First-principles data

half-Heusler NbFeSb by LDA → calculated band-gap energy 0.5 eV; vs lab value: band gap = 0.41 eV (room-temperature FTIR reflectance)